Calculated properties

r2SCAN run on Sr6AsN in C2/m, no. 12 finished: calculated bandgap energy = 0.00 eV
MACE-MPA-0 (machine-learned potential) run on YRuO3 in Pnma, +2.4% biaxial strain in the (010) plane, other dimensions held finished: E_strain = 18.28 meV atom⁻¹, ⟨σ∥⟩ (tension positive) = 9.829 GPa
HSE06 run on Mn3NiAs in P-4m2 finished: magnetic moment = 0.00 μ_B/atom
EV93 run on PtSnSeS2 in C2/m, no. 12 finished: calculated bandgap energy = 1.41 eV
HSE06 run on LuIr in P63/mmc, no. 194 finished: atomic volume = 21.5 Å^3/atom; vs lab value: LuIr (Pm-3m): volume 18.50 Å³/atom (diffraction)
r2SCAN run on SrNi2Ga3 in P6/mmm finished: phonon-limited basal-plane resistivity at 300 K = 41.79 micro-ohm cm, ρph(300 K) along c = 24.05 micro-ohm cm, λ = 0.859, electron mean free path λ (300 K) = 3.733 nm
PBEsol run on ZnRh2NiC in P4/mmm, no. 123 finished: ΔHf = -0.13 eV atom⁻¹
PBEsol run on Mg2Zn4S5Se in P3m1 finished: calculated bandgap energy = 1.66 eV
LDA run on Mg2ZnCd3Se2Te4 in C2 finished: harmonic average of the effective mass of holes over crystal directions = 0.213 m0
r2SCAN run on ordered Hf0.5Zr0.5O2 in I-4m2, no. 119 finished: ΔHf = -3.73 eV atom⁻¹
PET-OMAD-S (machine-learned potential) run on Ag3Cu in P4/mmm, no. 123 finished: atomic volume = 15.3 Å^3/atom
PBEsol run on rock-salt LaS finished: mean density of states in a window of roughly ±0.4 eV centred on EF = 0.527 states/eV per atom, max. Γ phonon freq. (computed cell) = 267.9 cm-1